Computed values

When TiSnS2Se2 in P3m1 is calculated with PBE+D3(BJ), the calculated electronic gap between occupied and empty levels is 0.000 eV.

When BiSbSeTe₂ in Pm, #6 is calculated with DFT (LDA), the calculated electronic gap between occupied and empty levels is 0.076 eV.

When the point defect In_Ga⁰ in In₃GaN₄ in Pm, #6 (supercell size: 32 atoms) is calculated with DFT (PBE), the calculated electronic gap between occupied and empty levels is 0.000 eV.

When the point defect Teᵢ⁰ in In₈TeSSe₆ in Cm, #8 (supercell size: 32 atoms) is calculated with DFT (LDA), the calculated electronic gap between occupied and empty levels is 0.036 eV.

When the point defect In_Zn (site 2 of 3) in BeZnO₂ in P3m1, #156 (with 16.7% indium) is calculated with DFT (PBE), the calculated electronic gap between occupied and empty levels is 0.000 eV.

When Li₂CuW₂O₈ in P1̄, #2 is calculated with PBE0, the calculated electronic gap between occupied and empty levels is 4.069 eV and the maximum spin magnetic moment on a single atom is 0.755 μ_B. In the lab, it shows an ordered moment of 0.65 μB (for Cu, at 1.5 K, by neutron diffraction, on a polycrystal).

When In₂Ga₃As₃Sb₂ in Cm, #8 is calculated with WC, the calculated electronic gap between occupied and empty levels is 0.000 eV.

We ran DFT (PBEsol) on the point defect Inᵢ⁰ in α-CuInSe₂ (supercell size: 32 atoms) and found that its calculated electronic gap between occupied and empty levels is 0.000 eV.

When the point defect V_Sb⁰ (next to 4 Al) in GaAl₂Sb₃ in P3m1, #156 (supercell size: 24 atoms) is calculated with LAK, the calculated electronic gap between occupied and empty levels is 0.000 eV.

We ran DFT (PBE) on the point defect Ge_N in cubic InN (substituted fraction x = 1/16) and found that its calculated electronic gap between occupied and empty levels is 0.000 eV.

When the point defect Ge_Si⁰ in SiGe in P3̄m1, #164 (supercell size: 36 atoms) is calculated with DFT (LDA), the calculated electronic gap between occupied and empty levels is 0.000 eV.

When an isolated sheet of ZnIn₂S₄ (with +1.2% equibiaxial strain applied in the sheet plane) is calculated with PBE+D3(BJ), the calculated electronic gap between occupied and empty levels is 0.000 eV.

When Sb substituting for Te (next to 4 Cd) in MgCd2Te3 in P3m1 (1 in 12) is calculated with hybrid DFT (HSE06), the calculated electronic gap between occupied and empty levels is 0.000 eV.

We ran DFT (r2SCAN) on the point defect V_P⁰ in In₄AsP₃ in P4̄3m, #215 (supercell size: 32 atoms) and found that its calculated electronic gap between occupied and empty levels is 0.000 eV.

We ran PBEsol+D3(BJ) on the point defect Bi_Te in trigonal Te (substituted fraction x = 1/27) and found that its calculated electronic gap between occupied and empty levels is 0.000 eV.

When the point defect Bi_Te in PbSnSTe in R3m, #160 (substituted fraction x = 1/7) is calculated with DFT (PBE), the calculated electronic gap between occupied and empty levels is 0.000 eV.

When the point defect Pb_Bi in SnBiSbTe₄ in R3m, #160 (substituted fraction x = 1/4) is calculated with rev-vdW-DF2, the calculated electronic gap between occupied and empty levels is 0.000 eV and the calculated largest spacing between adjacent energy levels near the Fermi level is 0.207 eV.

When As substituting for O (next to 1 Cd, 1 Mg and 2 Zn) in MgCd2ZnO4 in Pm (25% As) is calculated with DFT (PBE), the calculated electronic gap between occupied and empty levels is 0.000 eV.

We ran rev-vdW-DF2 on the point defect Cl_Se (site 1 of 2) in Sn₃S₂Se₄ in P3̄m1, #164 (substituted fraction x = 1/16) and found that its calculated electronic gap between occupied and empty levels is 0.000 eV.

When In5AlN6 in P3m1 is calculated with DFT (LDA), the calculated electronic gap between occupied and empty levels is 0.055 eV.

We ran DFT (PBEsol) on the point defect Zn_Li (site 2 of 3) in Li₅NbO₅ in C2/m, #12 (substituted fraction x = 1/15) and found that its calculated electronic gap between occupied and empty levels is 0.000 eV.

When BiSbTe₃ in C2/m, #12 is calculated with PBE+D3(BJ), the calculated electronic gap between occupied and empty levels is 0.080 eV.

When the point defect Zn_Cd⁰ in CdHgZnTe₃ in Imm2, #44 (supercell size: 30 atoms) is calculated with DFT (PBE), the calculated electronic gap between occupied and empty levels is 0.108 eV.

When In₃GaAlSb₅ in R3m, #160 is calculated with r²SCAN+rVV10, the calculated electronic gap between occupied and empty levels is 0.000 eV.